HSEsol predicts that β-GaAlO3 (+0.8% uniaxial deformation along [100]) has a computed E_gap of 5.14 eV. As measured, GaAlO3 (alloy, R-3c) has a band gap of 6.45 eV (film, XPS energy-loss onset). GGA-PBEsol predicts that ordered In0.5Ga0.5P (Cm, No. 8) has a computed E_gap of 1.00 eV. As measured, In0.5Ga0.5P (alloy, F-43m) has a band gap of 1.9 eV (298 K, direct, random alloy (disordered Ga/In)). GGA-PBEsol predicts that Al5 Co1 W2 (P4/mmm, No. 123) (uniaxial ε_[100] = +1.5%, ε_⊥ = 0) has a computed E_gap of 0.00 eV. HSE03 gives Al1 Ga2 N3 (R3, No. 146) a computed E_gap of 3.46 eV. Experimentally, Al1 Ga2 N3 (alloy, P63mc) has a band gap of 4.09 eV (film, photoluminescence peak). GGA-PBE predicts that Bi2 Se1 Te2 (R-3m, No. 166) (remark: doubtful: the gap is so narrow that the bands may be crossed or inverted) has a computed E_gap of 0.06 eV. In the lab, Bi2 Se1 Te2 (R-3m) shows a band gap of 0.3 eV (n-type). HSE06 predicts that Lu1 O7 Sc1 Si2 (C2, No. 5) (at 4 GPa) (remark: doubtful: the k-points may have missed a band edge, or a crossing of bands) has a computed E_gap of 6.78 eV. HSE06 gives Mg3As2 (P-3m1) (on the lattice of Mg3P2) a computed E_gap of 1.41 eV. In experiments on unstrained Mg3As2 (cubic, Ia-3), the band gap is 2.6 eV. GGA-PBEsol predicts that L11 CuNi has a computed E_gap of 0.00 eV.